DFT results

Task: estimate the DD-r2SCANH result for the point defect Ag_Zr in ferroelectric orthorhombic zirconium dioxide (site fraction 1/8).
Answer: calculated largest energy gap near the Fermi level 2.920 eV, calculated E_gap (HOMO-LUMO) 2.859 eV, total magnetic moment per cell 1 Bohr magnetons and maximum site-projected spin moment 0.516 Bohr magnetons
Experimentally, undoped ZrO2 (phase not stated) has a band gap of 5.7 eV (approximate).

Task: estimate the DFT (PBEsol) result for a (110) surface slab of CaLa4Au5 (slab thickness ca. 10 Å, Miller indices {110} referred to the underlying cubic lattice).
Answer: E_vac − E_F 2.85 eV

Q: What does DFT-LDA give for Rb2Cu2HfTe4 in C2/m, monoclinic (remark: doubtful: it includes the strain energy of another functional's geometry)?
A: The ΔE_f is -0.69 eV atom⁻¹.

Task: estimate the HISS result for Nb3Mo9S6As2Se16 in P321, trigonal (middle pair) (remark: doubtful: it includes the strain energy of another functional's geometry).
Answer: pair interaction energy E_int (negative values indicate attraction) 0.056 eV

Q: What does DFT (PBEsol) give for HfZrMoIr in F-43m, cubic?
A: The c44 is 76.11 GPa, the ν_H is 0.307, the longitudinal wave speed c_L in a polycrystal is 4.868 km s⁻¹, the polycrystalline shear wave velocity is 2.568 km s⁻¹ and the Debye temperature (elastic) is 330.8 K.

Task: estimate the mTASK result for the (110) face of Hf2Zn2Ga in Cmmm, orthorhombic (4.0 Å thick layer).
Answer: E_vac − E_F 3.72 eV

Q: What does WC give for Y6Ru5Ag in Immm, orthorhombic (remark: doubtful: it includes the strain energy of another functional's geometry)?
A: The ΔE_f is -0.32 eV atom⁻¹.

Task: estimate the AM05 result for the point defect Sb_Si in anticotunnite magnesium silicide (site fraction 1/16).
Answer: DOS near E_F (about ±0.4 eV) 0.219 states/eV per atom

Q: What does HISS give for the (001) face of NbZnGa in P4/nmm, tetragonal (13.6 Å thick layer)?
A: The calculated energy band gap is 0.00 eV.

Task: estimate the r2SCAN+D3(BJ)-ATM result for the neutral point defect V_Cl in Rb2KRhCl6 in P-3m1, trigonal (30 atoms/cell).
Answer: total magnetic moment per cell 1 Bohr magnetons and maximum site-projected spin moment 0.719 Bohr magnetons

Q: What does r2SCAN meta-GGA give for the neutral point defect La_i in LaN2 in I4/mmm, tetragonal (24 atoms/cell)?
A: The greatest distance moved by any host atom is 0.377 Å.

Q: What does r2SCAN+rVV10 give for the (10-10) face of WCo4Al in P-3m1, trigonal (12.0 Å thick layer)?
A: The DOS near E_F (about ±0.2 eV) is 0.837 states/eV per atom, the spin polarization near the Fermi level is -36.05 % and the maximum site-projected spin moment is 1.970 Bohr magnetons.

Q: What does HSE06 hybrid DFT give for the (110) face of Sr2Ru3O8 in C2/m, monoclinic (16.2 Å thick layer)?
A: The ionization potential (IP) is 4.64 eV.

Q: What does r2SCAN+rVV10 give for the point defect Ge_Se in 1T-titanium diselenide in P-3m1, trigonal (site fraction 1/18)?
A: The a is 3.543 Å, the cell length c is 5.975 Å, the doped-site bond distance d_avg, averaged over the 3 nearest neighbours is 2.688 Å and the volume change per atom is -2.139 %.

Task: estimate the v2-sregTM result for a nanosheet of IrSnSe4 in C2/m, monoclinic (2 ML).
Answer: DOS near E_F (about ±0.2 eV) 0.643 states/eV per atom

Q: What does r2SCAN meta-GGA give for the neutral point defect Cu_Ga in CuGaSn2O6 in R3, rhombohedral (40 atoms/cell) (remark: doubtful: a missing or small moment may come from starting with too little spin, or none)?
A: The DOS near E_F (about ±0.4 eV) is 0.678 states/eV per atom.

Task: estimate the r2SCAN meta-GGA result for the point defect F_O in CsK4CuO2Se in P4/mmm, tetragonal (site fraction 1/8).
Answer: ΔE_sub -0.42 eV

Q: What does r2SCAN meta-GGA give for ScHfCoZn in P4mm, tetragonal?
A: The a is 3.229 Å, the cell length c is 6.536 Å, the density ρ is 8.474 g cm⁻³, the mean distance to the closest neighbouring atom is 2.767 Å and the closest atom–atom distance is 2.697 Å.

Q: What does HISS give for the (100) face of HfNb2Ga2 in P4/mbm, tetragonal (10.5 Å thick layer)?
A: The E_vac − E_F is 4.00 eV.

Task: estimate the SCAN result for the neutral point defect P_Cu in K2CuP in Cmcm, orthorhombic (32 atoms per supercell, pure elements as reference) (remark: doubtful: it includes the strain energy of another functional's geometry).
Answer: ΔE_f 0.57 eV

Q: What does HSE06+D3(BJ) give for a nanosheet of ordered Zr0.75Ti0.25Te2 in R-3m, rhombohedral (3 ML)?
A: The calculated energy band gap is 0.00 eV.

Q: What does rVV10 give for VSnSSe3 in Pm, monoclinic?
A: The ΔE_f is -0.47 eV atom⁻¹.

Q: What does HSE06 hybrid DFT give for the (10-10) face of TiNb2Ru3 in P-3m1, trigonal (15.2 Å thick layer) (remark: doubtful: the cells may differ in a second way, such as a distortion that only some of them made, so their differences needn't come from the stated change)?
A: The DOS near E_F (about ±0.2 eV) is 0.564 states/eV per atom.

Q: What does rev-vdW-DF2 give for a nanosheet of MoSTe in Imm2, orthorhombic (2 ML)?
A: The calculated min. direct gap is 1.142 eV.

Task: estimate the MS0 result for a (001) surface slab of Ti2Rh3 (around 8 Å in thickness).
Answer: DOS near E_F (about ±0.2 eV) 1.010 states/eV per atom

Task: estimate the rev-vdW-DF2 result for the point defect H_O (5-fold site) in calcium orthostannate in Pbam, orthorhombic (site fraction 1/32).
Answer: calculated largest energy gap near the Fermi level 2.919 eV and calculated E_gap (HOMO-LUMO) 0.000 eV
In the lab, undoped Ca2SnO4 (Pbam) shows a band gap of 5.05 eV.

Q: What does r2SCAN meta-GGA give for the neutral point defect P_Ga (site 1 of 2) in famatinite-type In0.25Ga0.75P (32 atoms per supercell, pure elements as reference)?
A: The ΔE_f is 3.04 eV.

Task: estimate the r2SCAN+rVV10 result for the point defect W_Si in InSiTe3 in P-31m, trigonal (site fraction 1/6).
Answer: a 7.143 Å, cell length c 6.840 Å, doped-site bond distance d_avg, averaged over the 4 nearest neighbours 2.585 Å and volume change per atom -3.708 %

Q: What does WC give for YScPd in Pnma, orthorhombic?
A: The DOS near E_F (about ±0.4 eV) is 1.095 states/eV per atom.

Q: What does r2SCAN meta-GGA give for the point defect P_Te in Sc6RuTe2 in P31m, trigonal (site fraction 1/6)?
A: The DOS near E_F (about ±0.4 eV) is 0.840 states/eV per atom.

Task: estimate the r2SCAN meta-GGA result for Sr2Fe3O3S2 in Pbam, orthorhombic.
Answer: DOS near E_F (about ±0.4 eV) 0.268 states/eV per atom, spin polarization near the Fermi level -53.95 % and maximum site-projected spin moment 3.458 Bohr magnetons
Experimentally, it has an ordered moment of 3.75 μB (for Fe, 2 K, neutron powder diffraction).

Q: What does r2SCAN meta-GGA give for Ca4MgAg in P4/mmm, tetragonal?
A: The DOS near E_F (about ±0.4 eV) is 0.846 states/eV per atom.